formula & symmetry & theory & calculated bandgap [eV] & experimental value \\
\hline
GaGeLiS$_{4}$ & #82 & DD-r²SCANH with spin-orbit coupling & 4.51 & - \\
B$_{2}$BeC$_{2}$ & #59 & r²SCAN & 0.42 & - \\
alpha-GaPO4 & P3121 & GGA-PBEsol & 4.57 & band gap = 7.1 eV \\
marshite (copper monoiodide) & - & DD-r²SCANH with spin-orbit coupling & 2.82 & band gap = 3.12 eV (γ, cubic, direct, at low temperature) \\